Relaxed structures from a DFT study of interstitial As in Sb2Se3 (Pnma)

They can include metastable forms and reference structures, such as a clean host or a free molecule. Learned potentials proposed many of the starting structures, and made any amorphous part.

A periodic cell (AsSb24Se36, charge -3), relaxed in r2SCAN+rVV10 with forces of up to 0.12 eV/Å left:
61
Lattice="0 0 -11.609 0 -11.9659 0 -12.0115 0 0" pbc="T T T"
Sb -4.277 -8.986 -11.257
Sb -4.177 -4.985 -11.157
Sb -4.21 -0.962 -11.246
Se -10.399 -8.784 -11.076
Se -10.442 -5.157 -10.963
Se -6.603 -1.014 -10.158
Se -6.634 -8.949 -10.066
Se -6.583 -5.002 -10.074
Sb -11.728 -7.014 -9.747
Sb -11.852 -2.549 -9.684
Sb -11.842 -11.423 -9.611
Se -3.468 -10.954 -9.382
Se -3.451 -2.971 -9.357
Se -3.408 -6.965 -9.332
Se -9.649 -11.076 -8.052
Se -9.573 -6.963 -7.986
Se -9.626 -2.824 -8.009
Sb -5.625 -10.901 -7.81
Sb -5.594 -6.945 -7.847
Sb -5.624 -2.968 -7.81
Se -0.717 -4.889 -7.163
Se -0.735 -8.943 -7.132
Se -0.759 -0.94 -6.933
Se -4.418 -0.948 -6.484
Se -4.421 -8.946 -6.439
Se -4.444 -4.922 -6.419
Sb -10.336 -8.925 -6.256
Sb -10.338 -4.913 -6.235
Sb -10.293 -0.98 -6.132
Sb -1.738 -6.879 -5.257
Se -7.454 -11.006 -5.167
Sb -1.818 -10.851 -5.211
Se -7.49 -7.032 -5.169
Sb -1.798 -2.958 -5.181
Se -7.46 -3.009 -5.148
Se -11.33 -6.932 -4.263
Se -11.46 -10.885 -4.08
Se -11.399 -2.962 -4.141
Sb -6.138 -1.013 -3.904
Sb -6.3 -8.991 -3.765
Sb -6.311 -5.048 -3.806
Se -2.635 -0.933 -3.48
Se -2.522 -8.812 -3.418
Se -2.453 -4.973 -3.367
Se -8.518 -8.996 -2.257
Se -8.512 -4.982 -2.267
Se -8.285 -0.993 -2.299
Sb -0.354 -0.798 -2.004
Sb -0.311 -8.87 -1.855
Sb -0.236 -4.872 -1.746
Se -5.112 -10.936 -1.594
Se -5.075 -3.011 -1.617
Se -5.369 -6.977 -1.509
Se -1.659 -10.8 -0.587
Sb -7.663 -10.991 -0.462
Se -1.545 -6.878 -0.486
Sb -7.495 -3.002 -0.524
Se -1.578 -2.895 -0.504
Sb -7.857 -6.987 -0.429
As -10.389 -11.633 -0.166
Se -10.217 -2.148 -0.056

A periodic cell (AsSb24Se36, charge -1), relaxed in r2SCAN+rVV10:
61
Lattice="0 0 -11.609 0 -11.9659 0 -12.0115 0 0" pbc="T T T"
Sb -4.175 -8.802 -10.976
Sb -4.222 -4.881 -10.986
Sb -4.262 -0.903 -11.036
Se -10.552 -9.025 -10.935
Se -10.521 -5.041 -10.939
Se -10.565 -1.074 -10.95
Se -6.639 -4.952 -9.995
Se -6.561 -8.883 -9.85
Se -6.603 -1.012 -9.846
Sb -11.757 -11.022 -9.628
Sb -11.742 -7.005 -9.583
Sb -11.776 -3.082 -9.608
Se -3.379 -10.919 -9.179
Se -3.429 -6.836 -9.118
Se -3.431 -3.013 -9.135
Se -9.567 -11.008 -8.07
Se -9.522 -7.042 -8.088
Se -9.563 -2.988 -8.102
Sb -5.635 -10.935 -7.781
Sb -5.68 -6.921 -7.658
Sb -5.677 -2.975 -7.743
Se -0.666 -9.004 -7.271
Se -0.63 -4.993 -7.347
Se -0.683 -1.005 -7.259
Sb -10.276 -9.012 -6.275
Se -4.522 -8.932 -6.271
Sb -10.225 -5.01 -6.264
Sb -10.29 -1.057 -6.264
Se -4.527 -0.972 -6.309
Se -4.536 -4.937 -6.194
Sb -1.718 -3.065 -5.377
Sb -1.72 -10.982 -5.339
Sb -1.704 -6.938 -5.337
Se -7.626 -11.013 -5.191
Se -7.729 -6.908 -5.23
Se -7.788 -3.173 -5.234
Se -11.359 -10.988 -4.287
Se -11.322 -6.97 -4.32
Se -11.329 -3.056 -4.338
Sb -6.449 -5.009 -3.954
Sb -6.37 -1.073 -3.954
Sb -6.359 -8.993 -3.948
Se -2.404 -8.883 -3.553
Se -2.404 -1.12 -3.592
Se -2.481 -4.997 -3.513
Se -4.747 -11.044 -2.916
Se -8.545 -8.997 -2.164
Se -8.522 -0.966 -2.177
Se -8.541 -5.003 -2.098
Sb -0.277 -8.926 -1.957
Sb -0.319 -4.966 -1.948
Sb -0.296 -1.001 -1.948
Se -5.306 -2.91 -1.357
Se -5.284 -6.987 -1.343
Se -1.543 -10.95 -0.668
As -5.489 -10.827 -0.716
Se -1.537 -6.956 -0.602
Se -1.551 -2.977 -0.618
Sb -8.098 -10.997 -0.391
Sb -7.692 -7.008 -0.374
Sb -7.7 -3.021 -0.371

A periodic cell (AsSb24Se36, charge +1), relaxed in r2SCAN+rVV10 with forces of up to 0.10 eV/Å left:
61
Lattice="0 0 -11.609 0 -11.9659 0 -12.0115 0 0" pbc="T T T"
Sb -4.302 -8.95 -11.177
Sb -4.214 -4.987 -11.159
Se -10.294 -1.1 -11.181
Sb -4.225 -1.005 -11.216
Se -10.405 -8.823 -11.016
Se -10.334 -4.967 -10.993
Sb -0.717 -9.815 -10.185
Se -6.602 -1.009 -10.159
Se -6.665 -8.974 -10.104
Se -6.612 -4.971 -10.133
Sb -11.605 -2.989 -9.788
Sb -11.606 -6.854 -9.71
Se -3.465 -10.995 -9.386
Se -3.452 -6.971 -9.36
Se -3.4 -2.982 -9.384
As -11.484 -0.045 -9.304
Se -9.658 -11.13 -8.031
Se -9.51 -6.998 -8.007
Se -9.519 -2.929 -8.003
Sb -5.627 -6.937 -7.803
Sb -5.579 -2.958 -7.822
Sb -5.641 -10.93 -7.711
Se -0.67 -4.918 -7.254
Se -0.729 -9.042 -7.137
Se -0.769 -1.044 -6.926
Se -4.439 -8.927 -6.433
Se -4.437 -4.946 -6.437
Se -4.406 -0.955 -6.427
Sb -10.256 -4.978 -6.331
Sb -10.354 -8.958 -6.176
Sb -10.309 -1.081 -6.05
Sb -1.788 -6.956 -5.365
Se -7.52 -11 -5.263
Sb -1.813 -11.001 -5.26
Se -7.532 -7.014 -5.211
Se -7.491 -3.016 -5.21
Sb -1.809 -3.03 -5.222
Se -11.365 -6.994 -4.347
Se -11.413 -10.953 -4.19
Se -11.409 -3.064 -4.163
Sb -6.32 -1.029 -3.865
Sb -6.379 -8.992 -3.844
Sb -6.35 -5.025 -3.838
Se -2.539 -8.87 -3.503
Se -2.514 -5.068 -3.421
Se -2.523 -1.021 -3.402
Se -8.546 -8.99 -2.271
Se -8.521 -4.993 -2.288
Se -8.488 -0.99 -2.301
Sb -0.291 -8.846 -2.15
Sb -0.207 -1.105 -2.102
Sb -0.331 -5.015 -1.928
Se -5.287 -2.989 -1.57
Se -5.334 -10.958 -1.512
Se -5.335 -6.99 -1.54
Se -1.521 -10.937 -0.822
Se -1.443 -2.998 -0.591
Sb -7.713 -10.992 -0.464
Sb -7.721 -6.982 -0.493
Se -1.499 -6.99 -0.521
Sb -7.652 -2.99 -0.485

A periodic cell (AsSb24Se36, charge -2, atomic moments summing to 0.6 μB), relaxed in r2SCAN+rVV10:
61
Lattice="0 0 -11.609 0 -11.9659 0 -12.0115 0 0" pbc="T T T"
Se -10.201 -2.025 -11.603
Sb -4.257 -8.964 -11.233
Sb -4.208 -5.015 -11.182
Sb -4.183 -0.993 -11.207
Se -10.364 -8.729 -11.096
Se -10.448 -5.104 -10.966
Se -6.597 -1.013 -10.179
Se -6.641 -8.979 -10.119
Se -6.596 -4.998 -10.091
Sb -11.721 -6.984 -9.76
Sb -11.838 -2.534 -9.644
Sb -11.878 -11.429 -9.498
Se -3.461 -10.96 -9.383
Se -3.437 -2.985 -9.363
Se -3.433 -6.981 -9.344
Se -9.661 -11.076 -8.021
Se -9.575 -6.941 -7.985
Se -9.631 -2.819 -7.993
Sb -5.624 -10.926 -7.816
Sb -5.615 -6.939 -7.827
Sb -5.615 -2.972 -7.814
Se -0.743 -8.924 -7.132
Se -0.728 -4.89 -7.142
Se -0.759 -0.953 -6.908
Se -4.434 -8.95 -6.454
Se -4.41 -0.955 -6.485
Se -4.435 -4.94 -6.437
Sb -10.325 -4.925 -6.255
Sb -10.35 -8.909 -6.225
Sb -10.296 -0.974 -6.09
Se -7.459 -11.011 -5.185
Sb -1.808 -10.813 -5.243
Se -7.488 -7.04 -5.179
Sb -1.752 -6.881 -5.233
Se -7.457 -3.028 -5.18
Sb -1.807 -2.998 -5.192
Se -11.336 -6.922 -4.247
Se -11.451 -10.868 -4.116
Se -11.427 -2.966 -4.113
Sb -6.175 -1.037 -3.923
Sb -6.287 -8.998 -3.809
Sb -6.311 -5.053 -3.797
Se -2.64 -0.926 -3.481
Se -2.526 -8.828 -3.4
Se -2.458 -4.982 -3.355
Se -8.493 -9.002 -2.268
Se -8.517 -4.986 -2.281
Se -8.319 -1.004 -2.323
Sb -0.415 -0.881 -2.097
Sb -0.292 -8.867 -1.881
Sb -0.22 -4.894 -1.739
Se -5.15 -10.954 -1.574
Se -5.096 -3.018 -1.622
Se -5.352 -6.974 -1.51
Se -1.56 -10.843 -0.581
Sb -7.617 -10.997 -0.508
Se -1.538 -6.891 -0.484
Sb -7.501 -3.006 -0.54
Se -1.537 -2.869 -0.527
Sb -7.845 -6.994 -0.441
As -10.412 -11.539 -0.066

A periodic cell (AsSb24Se36, atomic moments summing to 0.6 μB), relaxed in r2SCAN+rVV10:
61
Lattice="0 0 -11.609 0 -11.9659 0 -12.0115 0 0" pbc="T T T"
Sb -4.248 -4.915 -11.056
Se -10.508 -5.043 -10.953
Se -10.54 -1.071 -10.952
Se -10.538 -9.02 -10.937
Sb -4.188 -8.827 -10.936
Sb -4.208 -0.988 -10.927
Se -6.652 -4.96 -10.036
Se -6.595 -8.899 -9.877
Se -6.6 -0.994 -9.856
Sb -11.739 -11.022 -9.622
Sb -11.733 -7 -9.592
Sb -11.744 -3.074 -9.619
Se -3.374 -10.927 -9.161
Se -3.452 -3.039 -9.154
Se -3.438 -6.847 -9.147
Se -9.551 -11.007 -8.069
Se -9.523 -7.032 -8.079
Se -9.547 -3.002 -8.088
Sb -5.653 -10.933 -7.783
Sb -5.692 -6.913 -7.678
Sb -5.707 -2.976 -7.703
Se -0.659 -8.998 -7.278
Se -0.635 -4.993 -7.339
Se -0.671 -1.009 -7.263
Sb -10.277 -9.014 -6.271
Se -4.528 -8.902 -6.292
Sb -10.256 -5.023 -6.264
Sb -10.285 -1.052 -6.263
Se -4.524 -0.972 -6.326
Se -4.522 -4.93 -6.233
Sb -1.713 -10.977 -5.355
Sb -1.719 -3.056 -5.363
Sb -1.705 -6.941 -5.341
Se -7.613 -10.997 -5.206
Se -7.696 -6.887 -5.191
Se -7.719 -3.135 -5.202
Se -11.36 -10.992 -4.294
Se -11.326 -6.974 -4.321
Se -11.338 -3.046 -4.319
Sb -6.374 -8.97 -3.963
Sb -6.366 -1.04 -3.965
Sb -6.412 -4.991 -3.883
Se -2.408 -8.89 -3.565
Se -2.423 -1.097 -3.587
Se -2.496 -4.998 -3.516
Se -4.727 -10.981 -2.839
Se -8.532 -8.99 -2.199
Se -8.533 -0.985 -2.217
Se -8.527 -4.984 -2.115
Sb -0.337 -4.972 -1.951
Sb -0.307 -0.998 -1.953
Sb -0.292 -8.935 -1.932
Se -5.292 -7.017 -1.36
Se -5.298 -2.906 -1.354
As -5.521 -10.904 -0.683
Se -1.544 -10.948 -0.652
Se -1.546 -6.962 -0.592
Se -1.554 -2.975 -0.614
Sb -8.154 -11.001 -0.445
Sb -7.694 -7.002 -0.363
Sb -7.706 -3.011 -0.383

A periodic cell (AsSb24Se36, charge +3), relaxed in r2SCAN+rVV10 with forces of up to 0.11 eV/Å left:
61
Lattice="0 0 -11.609 0 -11.9659 0 -12.0115 0 0" pbc="T T T"
Sb -3.967 -8.96 -11.257
Sb -4.246 -4.955 -11.216
Sb -4.244 -1 -11.223
Se -10.696 -9.055 -10.913
Se -10.568 -5.028 -10.903
Se -10.547 -1.034 -10.904
Se -6.322 -8.991 -10.216
Se -6.606 -5.002 -10.122
Se -6.604 -0.988 -10.126
Sb -11.769 -3.017 -9.588
Sb -11.929 -11.146 -9.502
Sb -11.955 -6.876 -9.486
Se -3.357 -10.979 -9.398
Se -3.363 -6.967 -9.395
Se -3.43 -2.985 -9.388
As -8.902 -8.977 -9.324
Se -9.627 -10.963 -8.051
Se -9.621 -7.009 -8.069
Se -9.55 -2.998 -8.039
Sb -5.601 -2.972 -7.856
Sb -5.537 -10.947 -7.829
Sb -5.544 -6.962 -7.816
Se -0.66 -5.011 -7.347
Se -0.655 -0.998 -7.309
Se -0.711 -8.971 -7.232
Se -4.418 -8.953 -6.412
Se -4.442 -4.952 -6.428
Se -4.446 -0.988 -6.425
Sb -10.342 -4.839 -6.153
Sb -10.335 -1.151 -6.145
Sb -10.429 -8.978 -5.967
Sb -1.818 -10.969 -5.38
Sb -1.83 -6.929 -5.373
Se -7.556 -11.011 -5.259
Se -7.552 -7.014 -5.265
Se -7.58 -3.032 -5.229
Sb -1.887 -2.961 -5.173
Se -11.318 -3.01 -4.37
Se -11.407 -10.969 -4.304
Se -11.406 -6.959 -4.318
Sb -6.392 -9.007 -3.905
Sb -6.39 -5.029 -3.89
Sb -6.385 -1.017 -3.898
Se -2.539 -8.963 -3.573
Se -2.427 -4.954 -3.472
Se -2.428 -0.995 -3.47
Se -8.555 -8.983 -2.295
Se -8.534 -0.998 -2.252
Sb -0.325 -8.918 -2.19
Se -8.537 -5.012 -2.247
Sb -0.208 -4.913 -1.758
Sb -0.2 -0.997 -1.774
Se -5.281 -10.97 -1.571
Se -5.285 -6.988 -1.567
Se -5.34 -2.998 -1.511
Se -1.414 -10.905 -0.653
Se -1.477 -6.94 -0.676
Sb -7.663 -10.996 -0.552
Sb -7.665 -6.989 -0.55
Se -1.549 -2.944 -0.566
Sb -7.697 -3.007 -0.422

A periodic cell (AsSb24Se36, charge +2, atomic moments summing to 0.6 μB), relaxed in r2SCAN+rVV10 with forces of up to 0.20 eV/Å left:
61
Lattice="0 0 -11.609 0 -11.9659 0 -12.0115 0 0" pbc="T T T"
Sb -4.459 -8.831 -11.163
Sb -4.289 -0.959 -11.231
Sb -4.252 -4.908 -11.053
Se -10.591 -9.079 -11.007
Se -10.504 -5.06 -11.008
Se -10.515 -1.047 -11.005
As -1.575 -9.926 -10.479
Se -6.806 -8.89 -10.069
Se -6.668 -4.906 -10.08
Se -6.641 -0.936 -10.131
Sb -11.728 -7.066 -9.694
Sb -11.703 -3.045 -9.697
Se -3.534 -10.959 -9.412
Sb -11.402 -11.121 -9.322
Se -3.511 -6.92 -9.326
Se -3.453 -2.908 -9.35
Se -9.522 -7.036 -8.114
Se -9.483 -3.03 -8.118
Se -9.19 -11.001 -7.891
Sb -5.638 -2.867 -7.761
Sb -5.683 -6.863 -7.728
Sb -5.89 -10.839 -7.313
Se -0.522 -9.062 -7.317
Se -0.625 -4.976 -7.317
Se -0.532 -1.007 -7.345
Se -4.454 -8.84 -6.374
Sb -10.199 -5.042 -6.399
Se -4.489 -4.863 -6.409
Se -4.428 -0.866 -6.398
Sb -10.18 -8.982 -6.174
Sb -10.181 -1.13 -6.197
Sb -1.678 -10.998 -5.438
Sb -1.741 -6.939 -5.407
Sb -1.721 -3.066 -5.38
Se -7.568 -6.956 -5.175
Se -7.524 -2.923 -5.171
Se -7.485 -10.925 -5.079
Se -11.326 -11.003 -4.31
Se -11.367 -7.004 -4.346
Se -11.34 -3.013 -4.314
Sb -6.447 -4.947 -3.793
Se -2.48 -8.957 -3.663
Sb -6.367 -8.831 -3.665
Sb -6.326 -1.042 -3.663
Se -2.466 -4.997 -3.591
Se -2.449 -1.022 -3.575
Se -8.587 -8.926 -2.211
Sb -0.281 -8.88 -2.212
Se -8.604 -4.918 -2.245
Se -8.555 -0.935 -2.234
Sb -0.228 -1.158 -2.142
Sb -0.277 -5.006 -1.935
Se -5.424 -10.89 -1.466
Se -5.44 -6.901 -1.482
Se -5.401 -2.962 -1.519
Se -1.732 -10.959 -1.001
Se -1.529 -6.972 -0.71
Se -1.501 -3.01 -0.671
Sb -7.792 -10.921 -0.36
Sb -7.832 -6.905 -0.397
Sb -7.766 -2.927 -0.398

A periodic cell (AsSb24Se36, charge +3), relaxed in r2SCAN+rVV10 with forces of up to 0.10 eV/Å left:
61
Lattice="0 0 -11.609 0 -11.9659 0 -12.0115 0 0" pbc="T T T"
Sb -4.469 -1.206 -11.275
Sb -4.247 -8.885 -11.2
Sb -4.22 -5.022 -11.066
Se -10.535 -9.038 -11.009
Se -10.465 -4.992 -11.019
Se -10.467 -0.991 -10.98
As -1.855 -11.941 -10.363
Se -6.613 -8.969 -10.131
Se -6.644 -5.003 -10.092
Se -6.693 -0.989 -10.033
Sb -11.675 -6.999 -9.664
Sb -11.66 -2.988 -9.679
Sb -11.411 -10.935 -9.441
Se -3.486 -3.021 -9.362
Se -3.445 -6.961 -9.341
Se -3.234 -10.505 -9.124
Se -9.462 -6.994 -8.114
Se -9.487 -3.002 -8.069
Se -9.33 -10.99 -7.919
Sb -5.639 -6.966 -7.768
Sb -5.664 -2.973 -7.766
Sb -5.787 -10.946 -7.402
Se -0.524 -9.04 -7.389
Se -0.618 -5.023 -7.289
Se -0.567 -0.992 -7.274
Se -4.43 -8.93 -6.361
Sb -10.193 -4.995 -6.393
Se -4.469 -4.969 -6.42
Se -4.41 -0.979 -6.43
Sb -10.205 -8.946 -6.213
Sb -10.242 -1.082 -6.114
Sb -1.7 -10.962 -5.419
Sb -1.732 -3.006 -5.399
Sb -1.756 -6.886 -5.33
Se -7.519 -7.02 -5.157
Se -7.52 -3.003 -5.196
Se -7.478 -11.001 -5.146
Se -11.337 -10.954 -4.318
Se -11.375 -7.001 -4.265
Se -11.362 -2.993 -4.314
Sb -6.368 -5.01 -3.881
Sb -6.313 -8.92 -3.695
Sb -6.343 -1.063 -3.735
Se -2.469 -8.956 -3.557
Se -2.479 -4.956 -3.555
Se -2.483 -1.005 -3.632
Se -8.517 -9.004 -2.229
Sb -0.234 -8.747 -2.175
Se -8.506 -4.963 -2.24
Se -8.536 -0.992 -2.233
Sb -0.305 -1.006 -2.127
Sb -0.289 -4.9 -1.918
Se -5.341 -11.017 -1.46
Se -5.35 -6.967 -1.516
Se -5.353 -3 -1.448
Se -1.732 -10.919 -0.914
Se -1.481 -6.902 -0.667
Se -1.529 -2.913 -0.648
Sb -7.731 -10.972 -0.385
Sb -7.716 -6.992 -0.397
Sb -7.814 -3.03 -0.421

A periodic cell (AsSb24Se36, charge +3), relaxed in r2SCAN+rVV10 with forces of up to 0.16 eV/Å left:
61
Lattice="0 0 -11.609 0 -11.9659 0 -12.0115 0 0" pbc="T T T"
Sb -4.301 -4.95 -11.272
Sb -4.257 -8.947 -11.174
Sb -4.299 -0.954 -11.168
Se -10.512 -9.065 -10.896
Se -10.489 -5.009 -10.878
Se -10.408 -0.876 -10.875
As -8.5 -11.307 -10.211
Se -6.733 -5.008 -10.25
Se -6.652 -9.006 -10.126
Se -6.739 -1.135 -10.003
Sb -11.834 -10.938 -9.464
Sb -11.662 -7.012 -9.529
Se -3.448 -10.989 -9.378
Se -3.507 -6.975 -9.426
Sb -11.65 -3.092 -9.37
Se -3.559 -2.976 -9.431
Se -9.482 -7.009 -7.992
Se -9.45 -2.951 -7.955
Se -9.637 -10.986 -7.868
Sb -5.6 -10.967 -7.767
Sb -5.663 -6.971 -7.839
Sb -5.664 -3.059 -7.694
Se -0.58 -4.938 -7.365
Se -0.655 -8.948 -7.232
Se -0.66 -1.012 -7.176
Se -4.443 -8.921 -6.465
Se -4.398 -5.02 -6.469
Se -4.425 -1.036 -6.445
Sb -10.221 -4.991 -6.243
Sb -10.335 -8.829 -6.059
Sb -10.328 -1.073 -6.022
Se -7.459 -11.036 -5.311
Sb -1.749 -10.931 -5.344
Sb -1.763 -3.002 -5.28
Se -7.532 -6.995 -5.243
Sb -1.802 -6.935 -5.153
Se -7.503 -3.122 -5.237
Se -11.356 -6.922 -4.274
Se -11.376 -3.031 -4.251
Se -11.41 -10.945 -4.239
Sb -6.259 -8.989 -4.037
Sb -6.255 -1.079 -4.017
Sb -6.311 -5.059 -3.835
Se -2.498 -8.934 -3.478
Se -2.512 -1.003 -3.533
Se -2.492 -4.965 -3.406
Se -8.602 -1.101 -2.562
Se -8.583 -8.961 -2.507
Se -8.552 -5.065 -2.314
Sb -0.347 -0.936 -2.027
Sb -0.319 -8.925 -1.861
Se -5.264 -11.009 -1.753
Sb -0.312 -4.908 -1.754
Se -5.372 -7.041 -1.531
Se -5.406 -2.98 -1.541
Sb -7.738 -11.021 -1.212
Se -1.538 -10.939 -0.61
Sb -7.817 -3.128 -0.581
Se -1.526 -6.932 -0.517
Se -1.478 -2.868 -0.522
Sb -7.724 -7.023 -0.427

A periodic cell (AsSb24Se36, charge +2, atomic moments summing to 0.6 μB), relaxed in r2SCAN+rVV10 with forces of up to 0.11 eV/Å left:
61
Lattice="0 0 -11.609 0 -11.9659 0 -12.0115 0 0" pbc="T T T"
Sb -4.303 -0.972 -11.251
Sb -4.276 -8.917 -11.176
Sb -4.27 -5.005 -11.227
Se -10.493 -9.018 -10.993
Se -10.472 -5.018 -10.995
Se -10.553 -1.025 -10.951
Se -6.642 -8.982 -10.07
Se -6.64 -4.981 -10.124
Se -6.67 -0.99 -10.146
Sb -11.667 -7.013 -9.715
Sb -11.692 -3.054 -9.56
Sb -11.722 -10.949 -9.521
Se -3.466 -3.013 -9.469
Se -3.48 -10.965 -9.401
Se -3.462 -6.961 -9.406
Se -9.497 -10.98 -8.083
Se -9.525 -6.996 -8.076
Se -9.487 -3.008 -8.084
Sb -5.687 -10.787 -7.916
Sb -5.627 -3.017 -7.938
Sb -5.644 -6.91 -7.793
Se -0.619 -8.986 -7.304
Se -0.597 -5.032 -7.311
Se -0.591 -1.031 -7.319
Se -4.176 -0.967 -6.754
Se -4.473 -8.905 -6.475
Se -4.443 -4.928 -6.465
Sb -10.17 -5.054 -6.26
Sb -10.248 -9.016 -6.23
Sb -10.216 -1.02 -6.243
Sb -1.478 -3.188 -5.53
Sb -1.724 -10.875 -5.364
Sb -1.725 -7.003 -5.316
Se -7.458 -11.035 -5.238
Se -7.537 -7.003 -5.239
Se -7.529 -3.003 -5.191
As -4.068 -2.01 -4.567
Se -11.353 -10.989 -4.337
Se -11.319 -6.993 -4.341
Se -11.241 -2.983 -4.292
Sb -6.373 -9.011 -3.865
Sb -6.376 -5.012 -3.869
Se -2.467 -8.933 -3.558
Se -2.436 -4.991 -3.6
Sb -6.574 -1.017 -3.626
Se -2.713 -0.517 -3.297
Se -8.581 -8.988 -2.307
Se -8.561 -4.998 -2.287
Se -8.778 -1 -2.134
Sb -0.264 -8.957 -1.97
Sb -0.276 -4.957 -2.002
Sb -0.192 -0.979 -1.68
Se -5.473 -10.992 -1.55
Se -5.392 -7.018 -1.511
Se -5.456 -2.984 -1.533
Se -1.493 -6.951 -0.667
Se -1.554 -2.985 -0.665
Se -1.516 -10.907 -0.594
Sb -7.814 -6.989 -0.56
Sb -7.822 -10.96 -0.414
Sb -7.812 -3.027 -0.387

A periodic cell (AsSb24Se36, charge +1), relaxed in r2SCAN+rVV10 with forces of up to 0.11 eV/Å left:
61
Lattice="0 0 -11.609 0 -11.9659 0 -12.0115 0 0" pbc="T T T"
Sb -4.191 -8.897 -11.17
Sb -4.219 -4.918 -11.155
Se -10.319 -8.496 -11.101
Sb -4.225 -0.951 -11.143
Se -10.504 -5.093 -10.95
Se -10.609 -1.417 -11.018
As -10.038 -10.745 -10.24
Se -6.579 -8.932 -10.138
Se -6.594 -4.957 -10.073
Se -6.607 -0.948 -10.103
Sb -0.5 -11.758 -9.998
Sb -11.777 -6.992 -9.585
Sb -11.82 -3.267 -9.646
Se -3.475 -10.901 -9.333
Se -3.405 -6.934 -9.343
Se -3.426 -2.941 -9.328
Se -9.604 -3.056 -8.051
Se -9.264 -10.871 -7.97
Se -9.568 -6.972 -8.001
Sb -5.596 -6.919 -7.796
Sb -5.62 -2.933 -7.79
Sb -5.671 -10.905 -7.692
Se -0.632 -9.033 -7.286
Se -0.661 -5.015 -7.166
Se -0.644 -1.004 -7.223
Se -4.427 -8.906 -6.402
Se -4.45 -4.915 -6.414
Se -4.451 -0.933 -6.401
Sb -10.304 -8.934 -6.18
Sb -10.226 -5.014 -6.241
Sb -10.283 -1.104 -6.204
Sb -1.745 -10.952 -5.374
Sb -1.757 -6.989 -5.386
Sb -1.777 -3.025 -5.357
Se -7.495 -10.969 -5.164
Se -7.505 -6.99 -5.187
Se -7.547 -2.997 -5.206
Se -11.386 -10.997 -4.26
Se -11.378 -6.99 -4.292
Se -11.368 -2.954 -4.296
Sb -6.286 -8.952 -3.816
Sb -6.378 -4.983 -3.819
Sb -6.361 -1.018 -3.824
Se -2.48 -4.996 -3.551
Se -2.536 -1.007 -3.553
Se -2.458 -8.973 -3.514
Se -8.464 -8.949 -2.262
Se -8.541 -4.948 -2.244
Se -8.536 -0.98 -2.219
Sb -0.321 -1.043 -2.163
Sb -0.225 -8.846 -2.118
Sb -0.342 -4.973 -1.922
Se -5.162 -10.955 -1.602
Se -5.239 -6.931 -1.548
Se -5.321 -2.964 -1.476
Se -1.449 -10.911 -0.74
Se -1.572 -3.004 -0.654
Se -1.509 -6.971 -0.631
Sb -7.537 -10.956 -0.527
Sb -7.626 -6.975 -0.467
Sb -7.705 -2.997 -0.437

A periodic cell (AsSb24Se36, charge +1), relaxed in r2SCAN+rVV10:
61
Lattice="0 0 -11.609 0 -11.9659 0 -12.0115 0 0" pbc="T T T"
As -1.273 -9.434 -11.574
Sb -4.297 -4.987 -11.153
Sb -4.416 -1.022 -11.082
Se -10.835 -9.05 -10.995
Sb -4.343 -9.001 -11.038
Se -10.473 -5.004 -11.006
Se -10.358 -1.001 -10.981
Se -6.668 -5.002 -10.088
Se -6.737 -8.993 -10.026
Se -6.792 -1.036 -10.03
Sb -11.62 -2.976 -9.731
Sb -11.756 -6.903 -9.502
Sb -11.608 -11.169 -9.322
Se -3.568 -10.994 -9.282
Se -3.473 -6.999 -9.346
Se -3.447 -3.006 -9.348
Se -9.49 -6.979 -8.168
Se -9.457 -2.934 -8.125
Se -9.369 -10.92 -8.033
Sb -5.611 -2.974 -7.758
Sb -5.72 -10.947 -7.69
Sb -5.645 -6.963 -7.732
Se -0.58 -8.95 -7.363
Se -0.595 -4.902 -7.4
Se -0.548 -0.97 -7.308
Se -4.488 -8.957 -6.391
Se -4.447 -4.973 -6.392
Sb -10.186 -4.919 -6.371
Se -4.471 -0.968 -6.385
Sb -10.213 -8.915 -6.25
Sb -10.169 -0.991 -6.225
Sb -1.712 -6.806 -5.513
Sb -1.694 -10.907 -5.391
Sb -1.726 -2.87 -5.316
Se -7.554 -7.028 -5.182
Se -7.531 -3.043 -5.17
Se -7.547 -11.025 -5.126
Se -11.317 -6.86 -4.51
Se -11.312 -10.893 -4.358
Se -11.28 -2.938 -4.432
Sb -6.413 -9.008 -3.756
Sb -6.377 -5.035 -3.801
Sb -6.356 -1.048 -3.784
Se -2.522 -8.894 -3.649
Se -2.355 -4.877 -3.614
Se -2.385 -0.914 -3.53
Sb -0.327 -8.606 -2.289
Se -8.599 -8.986 -2.231
Se -8.553 -5.029 -2.249
Se -8.553 -1.033 -2.239
Sb -0.117 -4.826 -2.019
Sb -0.148 -0.997 -1.961
Se -5.403 -10.99 -1.471
Se -5.403 -7.01 -1.457
Se -5.387 -3.019 -1.481
Se -1.516 -6.67 -0.844
Se -1.411 -2.968 -0.707
Sb -7.789 -11.018 -0.436
Sb -7.781 -6.996 -0.42
Sb -7.772 -3.034 -0.407
Se -1.631 -11.769 -0.139
